DFT results

Q: What does r2SCAN+U, at 300 K with vibrations give for rhombohedral PbNiO$_3$ (R3c, rhombohedral)?
A: The vibrationally corrected r²SCAN+U equilibrium volume at 300 K is 11.97 A^3/atom.

Q: What does r2SCAN+U, at 300 K with vibrations give for scheelite-type LuVO$_4$?
A: The vibrationally corrected r²SCAN+U equilibrium volume at 300 K is 11.42 A^3/atom.
Measurements on LuVO4 (I41/amd) find a volume of 12.80 Å³/atom (298 K, diffraction).